| Formula | Symmetry | Case | Method | Remark | Result | experiment |
|---|---|---|---|---|---|---|
| quartz-type gallium phosphate | - | - | RPBE | - | electron effective mass m* 0.53 mₑ | - |
| diamond-cubic Ge | Fd-3m | - | PBE | - | mean atomic volume 24 Å³/atom | volume = 22.64 Å³/atom (298 K, diffraction) |
| CoFeLi₂O₄ | P2/m | - | PBEsol | doubtful | net spin moment 0.6 μB/atom | - |
| AsIn₃NP | P3m1 | - | LDA | - | frequency of the lowest Γ-point optical mode (negative values denote imaginary frequencies) 38.08 cm⁻¹ | - |
| Al₂InN₄Sc | P4̄2m | - | SevenNet-0 (machine-learned potential) | - | elastic stiffness constant C44 93.36 GPa; Poisson's ratio (Hill) 0.316; aggregate compressional wave velocity VP 7.743 km s⁻¹; aggregate shear-wave velocity VS 4.019 km s⁻¹; Debye temperature ΘD from the average sound velocity 571.7 K | - |
| β-zinc pyrovanadate | - | in the unit cell of Zn₂As₂O₇ | PBEsol | doubtful | electron effective mass m* 1.82 mₑ | - |
| hafnium titanate | P2₁ | - | PBEsol | - | mean atomic volume 10 Å³/atom | - |
| La2Au2MgSn | P3m1 | - | SCAN | - | formation energy from the elements -0.9 eV per atom | - |
| O3-sodium chromite | - | - | PBE | - | net spin moment 0.8 μB/atom | - |
| NbMo3 | Cmmm | -1% uniaxial strain along [010] | optB88-vdW | - | mean atomic volume 16 Å³/atom | - |
| nickel | I4/mmm | external pressure of 8 GPa | WC | - | near-Fermi-level density of states (DOS, window half-width ≈ 0.2 eV) 1.312 states/eV per atom; mean magnitude of the group velocity on the Fermi surface 3.418 10⁵ m/s; degree of spin polarisation around EF -56.78 %; maximum local spin moment 0.594 Bohr magnetons | Ni (Fm-3m) at ambient pressure: ordered moment = 0.6 μB (for Ni, reduced to saturation at 0 K) |
| Ba₂O₆SnTi | P4mm | - | MACE-MPA-0 (machine-learned potential) | - | formation energy from the elements -2.8 eV per atom | - |
| PbSrSn2O6 | I-42m | - | r2SCAN | - | formation energy from the elements -2.0 eV per atom | - |
| xenotime yttrium phosphate | - | - | r2SCAN | - | mean atomic volume 12 Å³/atom | volume = 11.87 Å³/atom (diffraction) |
| Ga₂O₂Se | I4/mmm | - | WC | - | calculated band-gap energy 0.0 eV | - |
| CaN₂RbSc | P4̄m2 | - | PBE | without LO-TO splitting | top zone-centre optical mode 528 cm⁻¹ | - |
| ZrTiO4 | P4/nbm | - | B3LYP | - | calculated band-gap energy 4.8 eV | ZrTiO4 (alloy, Pbcn): band gap = 3.65 eV (diffuse reflectance at room temperature) |
| ReRu3 | P63/mmc | +0.75% biaxial strain in the (10-10) plane | PBEsol | - | mean atomic volume 14 Å³/atom | - |
| Pb₅S₄Se | I4/mmm | external pressure of 6 GPa | PBE | - | mean atomic volume 25 Å³/atom | - |
| K₂MgO₄Zr | F4̄3m | - | PBE | - | mean atomic volume 22 Å³/atom | - |
| delta′-niobium nitride | - | - | RPBE | - | mean atomic volume 11 Å³/atom | volume = 10.55 Å³/atom (diffraction) |
| LiNaNbO₆Ta | R3 | - | PBE | - | harmonic average of the effective mass of holes over crystal directions 2.540 mₑ | - |
| Mn2SbAs | P-6m2 | - | PBEsol | - | mean atomic volume 17 Å³/atom | - |
| Ag2CuBi | Pmm2 | - | PBEsol | - | near-Fermi-level density of states (DOS, window half-width ≈ 0.2 eV) 0.385 states/eV per atom | - |
| barium vanadium sulfide | P6₃/mmc | shear strain of +1.5% between the [0001] and [11̄00] directions | optB88-vdW | - | calculated band-gap energy 0.0 eV | - |
| CaZrTa2O8 | C2 | -1.5% biaxial strain in the (100) plane | PBEsol | - | strain energy 6.207 meV per atom; average of the two in-plane principal stresses (tension taken as positive) -5.523 GPa | - |
| Ge₃Pt₄Si | Pm | - | revTPSS | - | mean atomic volume 16 Å³/atom | - |
| Si₂TiZr | Pmc2₁ | - | r2SCAN | doubtful: it includes the strain energy of another functional's geometry | formation energy from the elements -0.9 eV per atom | - |
| PdTe2 | P-3m1 | at 8 GPa | TPSS | - | near-Fermi-level density of states (DOS, window half-width ≈ 0.2 eV) 0.448 states/eV per atom; mean magnitude of the group velocity on the Fermi surface 7.176 10⁵ m/s | - |
| AsIn₂N | P3m1 | - | PBEsol | - | near-Fermi-level density of states (DOS, window half-width ≈ 0.2 eV) 0.190 states/eV per atom; mean magnitude of the group velocity on the Fermi surface 3.888 10⁵ m/s | - |
| Al₂LuO₆Y | P3̄m1 | under biaxial strain of +1.6% in the (0001) plane | r2SCAN | - | calculated direct band gap 4.487 eV | - |
| Sn4S7Se | P3m1 | - | PBE+D3(BJ) | - | mean atomic volume 23 Å³/atom | - |